DFT-r2SCAN run on Hf4Cu3Bi intermetallic [I4/mmm, no. 139] finished: volume = 19.9 A^3/atom
DFT-r2SCAN run on Ca2Rh2Al intermetallic [Immm, no. 71] finished: volume = 20.4 A^3/atom
HSEsol run on Cs2PtGeO4 [P4_2/n, no. 86] finished: volume = 22.5 A^3/atom
DFT-r2SCAN run on TiSn2O4 [P42/mbc] finished: volume = 15.4 A^3/atom
DFT-r2SCAN run on Nd4Sm2O9 [C2/m] finished: volume = 15.6 A^3/atom
DFT-PBEsol run on YAu4In5Sn2 intermetallic [P-42m, no. 111] finished: volume = 24.0 A^3/atom
DFT (LDA) run on Mg3Cu2 [P4132] finished: volume = 15.6 A^3/atom
DFT-r2SCAN run on NaMnTe2 [P-3m1] finished: volume = 27.1 A^3/atom
vdW-DF3-opt2 run on ZrTiSe4 [P2/m] finished: volume = 23.0 A^3/atom; vs measured: volume = 23.13 Å³/atom (diffraction)
r²SCAN+rVV10 run on KHTe2O6F2 [P1, no. 1] finished: volume = 13.5 A^3/atom
DFT-r2SCAN run on scandium gallium aluminum oxide (ScGaAl2O6) [P2_1/m, no. 11] finished: volume = 10.6 A^3/atom
r²SCAN+rVV10 run on Ga2AlS4 [P-3m1] finished: volume = 20.4 A^3/atom
DFT-r2SCAN run on calcium aluminum germanide (Ca3Al2Ge2) [Immm, no. 71] finished: volume = 24.8 A^3/atom
r²SCANh run on La9Ta2PoO21 [P1] finished: volume = 15.4 A^3/atom
DFT-r2SCAN run on rhodium palladium silicide (RhPd3Si2) [Pmc2_1, no. 26] finished: volume = 14.0 A^3/atom
r²SCAN+rVV10 run on Pd33Se4 [Amm2] finished: volume = 16.1 A^3/atom
DFT-r2SCAN run on NaZr6N3S6 [P-31m, no. 162] finished: volume = 18.9 A^3/atom
DFT-r2SCAN run on niobium rhodium germanide (NbRh4Ge) [P4/mmm, no. 123] finished: volume = 14.3 A^3/atom
DFT-r2SCAN run on lutetium tantalum oxide (Lu3TaO7) [C222_1, no. 20] finished: volume = 12.8 A^3/atom
DFT-r2SCAN run on sodium zinc nickel oxide (Na2ZnNiO4) [P4_122, no. 91] finished: volume = 9.9 A^3/atom
r²SCAN+rVV10 run on TmBiS3 [P213] finished: volume = 25.7 A^3/atom
DFT-r2SCAN run on W8Al intermetallic [I4/mmm, no. 139] finished: volume = 15.8 A^3/atom
r²SCAN+rVV10 run on Ba5Ru2O9I2 [R-3m] finished: volume = 21.6 A^3/atom
r²SCAN+U+rVV10 run on PbNi2Re2TeO14 [P3, no. 143] finished: volume = 13.7 A^3/atom
r²SCAN+U run on gallium vanadium oxide (GaVO4) [I-4, no. 82] finished: volume = 19.4 A^3/atom
DFT-r2SCAN run on Zr5Hg2Tl2C2N2 [P-3m1] finished: volume = 17.3 A^3/atom
DFT-r2SCAN run on erbium magnesium germanide (Er4Mg7Ge6) [C2/m, no. 12] finished: volume = 21.3 A^3/atom
DFT-r2SCAN run on Mg4Ti6O4N5 [Cmmm, no. 65] finished: volume = 9.9 A^3/atom
DFT-r2SCAN run on SnGe4Si5 [I-4, no. 82] finished: volume = 22.3 A^3/atom
r²SCAN+rVV10 run on Cs6C32Te9 [Imm2, no. 44] finished: volume = 21.1 A^3/atom
DFT-r2SCAN run on chromium zirconium bromide (CrZr6Br12) [R-3, no. 148] finished: volume = 29.2 A^3/atom
DFT-r2SCAN run on scandium gallium sulfide (ScGaS3) [Cmc2_1, no. 36] finished: volume = 22.5 A^3/atom